Simulation summary

rhombohedral Pb4Sb2S5Te2 (space group #166), uniaxial [1-100] strain of -2.4% by rev-vdW-DF2 (remark: doubtful: the gap is so narrow that the bands may be inverted) → directional harmonic mean hole mass ⟨1/mh*⟩⁻¹ 0.097 m_0
trigonal ZrTiNbN3 (space group #156), sheared by +5.4% between the [11-20] and [0001] axes by optB86b-vdW → average DOS within approximately ±0.2 eV of the Fermi level 0.404 states/eV per atom
SiC (space group P3m1), +1.5% biaxial strain in the (10-10) plane by r²SCAN → electron effective mass 0.36 m_0 [measured: unstrained SiC (α, P63mc): electron mass 0.6 m_e (averaged effective mass)]
CoPtPdNi (space group Pm), +0.5% biaxial strain in the (001) plane by PBE → average DOS within approximately ±0.2 eV of the Fermi level 1.234 states/eV per atom, spin polarization ratio near the Fermi energy -67.78 %, largest atomic spin magnetic moment 1.919 Bohr magnetons
trigonal PbCdS2 (space group #156), using the PbCdSe2 cell parameters by HSE06@PBE → theoretical energy band gap 2.06 eV
La4BiSb (space group Fmm2) by SevenNet-l3i5 (machine-learned potential) → volume 33.7 Å3/atom
tetragonal FeCo2Cu (space group #123) by PET-OMat-S (machine-learned potential) → lowest optical phonon frequency at Γ (imaginary shown as negative) 175.1 1/cm
Ge3SSeTe (space group I4mm) by PET-OMat-S (machine-learned potential) → formation energy from the elements -0.14 eV/atom
rutile-type PdF2 (space group #136) by PBEsol → crystal density 5.983 g/cm^3, lattice parameter along the a axis 4.814 angstrom, unit cell dimension c 3.458 angstrom, average Pd-site bond length (6 nearest neighbors) 2.145 angstrom [measured: density 5.76 g/cm³ (tetragonal, 298 K), a = 4.931, c = 3.367 Å (rutile)]
δ-TiH2 by PBE (remark: doubtful: the cell is unstable against strain in DFT) → elastic stiffness coefficient c11 132.1 GPa, elastic stiffness coefficient c12 148.5 GPa, elastic stiffness coefficient c44 -2.74 GPa
trigonal WMoSeTe3 (space group #156) by rev-vdW-DF2 → theoretical energy band gap 0.64 eV
TaMoS2Se2 (space group P3m1), at 1.5 GPa by PBE+D3(BJ) → average DOS within approximately ±0.2 eV of the Fermi level 0.438 states/eV per atom
Sr2HfRuO6 (space group I4/m) by r²SCAN → formation energy from the elements -2.91 eV/atom
monoclinic Co2SbAsS2 (space group #4), ε_biax = +0.8% in the (001) plane by PBE (remark: doubtful) → electron effective mass 3.03 m_0
trigonal ScCu2GaO4 (space group #164), P = 12 GPa by PBE → volume 11.4 Å3/atom
monoclinic Cd4SbB3O10 (space group #8), biaxially strained by -3% in the (010) plane, cell otherwise fixed by MACE-MPA-0 (machine-learned potential) → strain energy per atom 15.51 meV atom⁻¹, half-trace of the in-plane stress tensor (compression negative) -6.918 GPa
tetragonal SrPbSn2O6 (space group #123) by PBE → GH 83.75 GPa, Hill Young's modulus EH 210.5 GPa, elastic stiffness coefficient c11 267.4 GPa, elastic stiffness coefficient c12 82.55 GPa, elastic stiffness coefficient c13 82.26 GPa
tetragonal Pb2AlNbO6 (space group #123), biaxially strained by +2% in the (100) plane, cell otherwise fixed by PET-OMAD-S (machine-learned potential) → strain energy per atom 11.65 meV atom⁻¹, half-trace of the in-plane stress tensor (compression negative) 7.273 GPa
3R-GaSe, biaxially strained by +3% in the (0001) plane, cell otherwise fixed by PBE+D3(BJ) → lowest optical phonon frequency at Γ (imaginary shown as negative) 54.67 1/cm
tetragonal RbCuTe (space group #129), ε_biax = +0.5% in the (001) plane by PBE → strain perpendicular to the (001) plane -0.526 %
tetragonal HfMoS4 (space group #115), using the HfZrS4 cell parameters by PBE → largest atomic spin magnetic moment 1.821 Bohr magnetons
monoclinic SnHfSiO6 (space group #3), uniaxial [010] strain of -1% by PET-OMAD-S (machine-learned potential) → volume 19.9 Å3/atom
orthorhombic NiGe (space group #62) by PBE → volume 13.7 Å3/atom [measured: volume 13.40 Å³/atom (diffraction)]
monoclinic TaPtS4 (space group #10) by r²SCAN+D3(BJ) → crystal density 7.018 g/cm^3, mean distance to the closest neighbouring atom 2.422 angstrom, lattice parameter along the a axis 5.663 angstrom, b 3.509 angstrom, unit cell dimension c 6.004 angstrom, β (conventional cell) 90.25 degrees
SnSi5 (space group P-3m1) by PET-OMAD-S (machine-learned potential) → lowest optical phonon frequency at Γ (imaginary shown as negative) 38.26 1/cm
monoclinic SnSiO4 (space group #9), uniaxial [100] strain of -1.5% by PBE → electron effective mass 0.75 m_0
orthorhombic MnPtNi6 (space group #25) by PBEsol → crystal density 11.06 g/cm^3, mean distance to the closest neighbouring atom 2.485 angstrom, lattice parameter along the a axis 4.094 angstrom, b 5.041 angstrom, unit cell dimension c 4.379 angstrom, average Pt-site bond length (12 nearest neighbors) 2.530 angstrom
Ni2AgIn (space group P-6m2) by PBEsol → volume 15.8 Å3/atom
trigonal ZrTaTe4 (space group #164) by PBE → theoretical energy band gap 0.00 eV
cubic perovskite BaZrO3 by PBE → electron effective mass 0.51 m_0
FePd (space group Pm-3m) by PBE (remark: not the ground state) → net spin moment 1.71 μB/atom [measured: Fe0.5Pd0.5 (alloy, Fm-3m): saturation moment per atom 1.586 μB]
trigonal NbCr2Ta3C6 (space group #143) by SevenNet-0 (machine-learned potential) (remark: without LO-TO splitting) → highest-frequency Γ mode without LO–TO splitting 736 1/cm